Calculated properties

1. K (Im-3m), (111) surface, 21.4 Å film: RPBE E_vac − E_F 2.0 eV; vs experiment: K (Im-3m): work function 2.3 eV (approximate)
2. PtIr (11-20) (R-3m), 9.6 Å thick: DFT-PBE (remark: doubtful: it includes the strain energy of another functional's geometry) surface energy γ 2.3 J m-2
3. MoP (P63/mmc), (10-10) surface, 8.3 Å film: DFT-PBEsol surface energy γ 1.8 J m-2
4. AlBN2 (Pmc21), (010) surface, 15.1 Å film: DFT-r2SCAN average nearest-neighbour interatomic distance 1.657 Å, film thickness measured between the outermost atomic centers 13.13 Å, shortest interatomic distance d_min 1.557 Å
5. Ga2AlN3 (Cm): DFT-PBE lattice parameter a 11.73 Å, unit cell dimension b 3.187 Å, lattice parameter c 7.568 Å, angle β between the conventional lattice vectors a and c 105.1 °
6. E-phase TiNiSi (010), 7.3 Å thick: DFT-PBE density of electronic states g(E) within roughly 0.2 eV on either side of the Fermi level 1.063 states/eV per atom
7. MoSTe (P-3m1), sheet, 4 layers: DFT (LDA) VBM depth below vacuum 5.3 eV
8. 1T-SnSe2 (P-3m1): PBE+D3(BJ) V/N 25 Å³/atom; vs experiment: volume 25.73 Å³/atom (diffraction)
9. W2S3Se (C2/m), iron-for-tungsten substitution (Fe_{W}) (next to 4 S and 2 Se), 1 out of 8: PBE+D3(BJ) lattice parameter a 25.17 Å, unit cell dimension b 3.181 Å, lattice parameter c 5.519 Å, average nearest-neighbor distance at the 6-coordinate dopant site 2.374 Å, atomic volume change ΔΩ/Ω_0 -0.447 %
10. ScAlSb2 (11-20) (R3m), 4.5 Å thick: DFT-PBE average nearest-neighbour interatomic distance 2.687 Å, film thickness measured between the outermost atomic centers 2.320 Å, shortest interatomic distance d_min 2.623 Å
11. iron platinum, thin (110)-oriented layer, t ≈ 8 Å, outermost Fe atoms replaced with Co: vdW-DF-cx calculated bandgap energy 0.0 eV
12. Li8HfO6 (R-3), nitrogen-for-oxygen substitution (N_{O}), x_N = 16.7%: HSE06@PBE calculated widest gap in the density of states around E_F 3.685 eV, calculated highest occupied to lowest unoccupied eigenvalue gap 1.988 eV, cell spin magnetic moment 1 Bohr magnetons, maximum spin magnetic moment on a single atom 0.261 Bohr magnetons
13. ditantalum silicide (I4/mcm), tin-for-tantalum substitution (Sn_{Ta}), 1 out of 16: SevenNet-0 (machine-learned potential) ΔE_sub 2.0 eV
14. Cu (Fm-3m), neutral Cu vacancy, 27-atom cell, from the pure elements: DFT-PBEsol formation enthalpy 1.1 eV; vs experiment: Cu (fcc, Fm-3m): vacancy formation energy 1.14 eV (zero-Zn end of Cu-Zn alloy series, positron annihilation)
15. LaScTe, thin (100)-oriented layer, roughly 9 angstroms thick, using the ordered phase's crystallographic axes, outermost scandium atoms replaced by niobium: DFT-PBE density of electronic states g(E) within roughly 0.2 eV on either side of the Fermi level 1.165 states/eV per atom
16. L10 NiFe (101), 12.1 Å thick: DFT-PBEsol E_vac − E_F 5.0 eV